Within HSE06, the (101) Sc$_{5}$CoAg$_{4}$ surface in P4/mmm, no. 123 (slab thickness = 9.6 Å) is found to have a density of states within about 0.2 eV of the Fermi level of 0.504 states/eV per atom, a spin polarisation near the Fermi level of -10.57 % and a largest spin moment on one atom of 1.666 μB.

Mg$_{2}$Pd$_{4}$AuBi in R$\bar{3}$m, no. 166 was studied in r2SCAN+SOC, where its density of states within about 0.2 eV of the Fermi level equals 0.365 states/eV per atom.

GaAl$_{4}$N$_{2}$As$_{3}$ in R3m, no. 160 was studied in r²SCAN, where its density of states within about 0.2 eV of the Fermi level equals 0.057 states/eV per atom.

Within r²SCAN, a (10-10) film of YCuPb (about 8 Å thick) is found to have a density of states within about 0.2 eV of the Fermi level of 0.566 states/eV per atom.

the (101) Mg$_{4}$NbPd$_{5}$ surface in P4/mmm, no. 123 (slab thickness = 8.7 Å) was studied in r2SCAN+rVV10, where its density of states within about 0.2 eV of the Fermi level equals 0.485 states/eV per atom.

Within r²SCAN, MnRhAs in P6$_{3}$mc, no. 186 is found to have a density of states within about 0.2 eV of the Fermi level of 0.373 states/eV per atom, a spin polarisation near the Fermi level of 18.94 % and a largest spin moment on one atom of 3.795 μB. When MnRhAs (P-62m) is measured, the ordered moment is 3.55 μB (for Mn, roughly, at 6 K, by neutron diffraction).

The (100) surface of SrLa7 in Immm (5.5 Å film) was studied in r²SCAN (remark: doubtful), where its density of states within about 0.2 eV of the Fermi level equals 1.472 states/eV per atom.

Within r²SCAN, the (100) In$_{2}$GaTe$_{3}$ surface in I4/mmm, no. 139 (slab thickness = 6.4 Å) is found to have a density of states within about 0.2 eV of the Fermi level of 0.317 states/eV per atom.

Within PBEsol+SOC, the (0001) A-type Sm$_{2}$O$_{3}$ surface (slab thickness = 5.8 Å) is found to have a density of states within about 0.2 eV of the Fermi level of 2.960 states/eV per atom, a largest spin moment on one atom of 4.997 μB and a largest orbital moment on one atom, in size of 1.908 μB.

Within GAM, the (100) Mn$_{3}$Ga$_{2}$Al surface in Cmmm, no. 65 (slab thickness = 7.6 Å) (remark: doubtful) is found to have a density of states within about 0.2 eV of the Fermi level of 0.779 states/eV per atom and a spin polarisation near the Fermi level of -39.44 %.

the (100) SrAu$_{4}$ZnIn surface in I$\bar{4}$m2, no. 119 (slab thickness = 10.6 Å) was studied in PBEsol (remark: doubtful), where its density of states within about 0.2 eV of the Fermi level equals 0.293 states/eV per atom.

Within HISS, the (101) CaCoSb$_{2}$ surface in P4/nmm, no. 129 (slab thickness = 7.8 Å) is found to have a density of states within about 0.2 eV of the Fermi level of 0.247 states/eV per atom, a spin polarisation near the Fermi level of 43.23 % and a largest spin moment on one atom of 2.239 μB.

Within r²SCAN, Fe2CoPt2Ni in P4mm is found to have a density of states within about 0.2 eV of the Fermi level of 0.833 states/eV per atom, a spin polarisation near the Fermi level of -66.44 % and a largest spin moment on one atom of 3.243 μB.

the (110) WPt$_{4}$ surface in I4/m, no. 87 (slab thickness = 8.8 Å) was studied in r²SCAN, where its density of states within about 0.2 eV of the Fermi level equals 0.795 states/eV per atom.

The (110) surface of ZrPdAg in I4mm (4.9 Å film) was studied in r²SCAN, where its density of states within about 0.2 eV of the Fermi level equals 0.776 states/eV per atom.

Within HSE06, a (100) film of YMnPdSi2 (about 8 Å thick, with Fe for the outermost Mn) is found to have a density of states within about 0.2 eV of the Fermi level of 0.290 states/eV per atom, a spin polarisation near the Fermi level of 38.97 % and a largest spin moment on one atom of 3.793 μB.

Within v2-sregTM, the (100) VCo$_{2}$NiSi$_{5}$ surface in Imm2, no. 44 (slab thickness = 7.5 Å) is found to have a density of states within about 0.2 eV of the Fermi level of 0.382 states/eV per atom.

Within HSE06, the (10-10) surface of La6AlTe2 in P-62m (22.4 Å film) is found to have a density of states within about 0.2 eV of the Fermi level of 1.001 states/eV per atom.

Within r²SCAN, the (100) Nb$_{2}$CN surface in Imm2, no. 44 (slab thickness = 6.0 Å) is found to have a density of states within about 0.2 eV of the Fermi level of 0.638 states/eV per atom.

Within PBEsol, the (100) SrCo$_{2}$PAs surface in I4mm, no. 107 (slab thickness = 5.7 Å) is found to have a density of states within about 0.2 eV of the Fermi level of 0.793 states/eV per atom, a spin polarisation near the Fermi level of -14.69 % and a largest spin moment on one atom of 0.375 μB.

the (001) HfTa$_{6}$Mo$_{2}$ surface in C2/m, no. 12 (slab thickness = 9.4 Å) was studied in PBEsol, where its density of states within about 0.2 eV of the Fermi level equals 0.931 states/eV per atom.

Within PBEsol, the (100) MnZn$_{2}$N$_{3}$ surface in Cmc2$_{1}$, no. 36 (slab thickness = 14.1 Å) (remark: not the ground state) is found to have a density of states within about 0.2 eV of the Fermi level of 0.311 states/eV per atom, a spin polarisation near the Fermi level of -26.75 % and a largest spin moment on one atom of 1.371 μB.

The (010) surface of BaAg5Ga2 in Immm (11.3 Å film) was studied in BEEF-vdW (remark: doubtful), where its density of states within about 0.2 eV of the Fermi level equals 0.546 states/eV per atom.

the (001) TaNi$_{4}$P$_{2}$ surface in P4$_{2}$/mnm, no. 136 (slab thickness = 5.2 Å) was studied in HSE06, where its density of states within about 0.2 eV of the Fermi level equals 0.471 states/eV per atom.

SrMg$_{4}$ in I4/m, no. 87 was studied in OFR2, where its density of states within about 0.2 eV of the Fermi level equals 0.476 states/eV per atom.

Within PBEsol, TaV$_{4}$Mo$_{5}$ in P4/mmm, no. 123 is found to have a density of states within about 0.2 eV of the Fermi level of 0.756 states/eV per atom, a shear modulus (Hill average) of 73.55 GPa, a Young's modulus (Hill average) of 200.4 GPa, an elastic constant C11 of 400.9 GPa, an elastic constant C12 of 165.4 GPa and an elastic constant C13 of 160.2 GPa.

Within r2SCAN+D3(BJ), the (11$\bar{2}$0) Ti$_{6}$NO$_{2}$ surface in P$\bar{3}$1m, no. 162 (slab thickness = 7.7 Å) is found to have a density of states within about 0.2 eV of the Fermi level of 1.220 states/eV per atom.

Within OFR2, a (110) slab of MgPd$_{2}$Cu (thickness ≈ 11 Å) is found to have a density of states within about 0.2 eV of the Fermi level of 0.266 states/eV per atom.

Within r2SCAN+rVV10, the (110) surface of RuNi3Al4 in P4/mmm (6.2 Å film) is found to have a density of states within about 0.2 eV of the Fermi level of 0.421 states/eV per atom.

Within HSE06, Au$_{3}$In$_{3}$Sn$_{2}$ in Pmm2, no. 25 is found to have a density of states within about 0.2 eV of the Fermi level of 0.379 states/eV per atom.

the (110) Ba$_{5}$Ga$_{2}$Bi$_{5}$ surface in C2/m, no. 12 (slab thickness = 4.5 Å) was studied in r²SCAN, where its density of states within about 0.2 eV of the Fermi level equals 0.416 states/eV per atom.

the (110) Al surface in I4/mmm, no. 139 (slab thickness = 16.0 Å) was studied in PBEsol (remark: doubtful), where its density of states within about 0.2 eV of the Fermi level equals 0.416 states/eV per atom.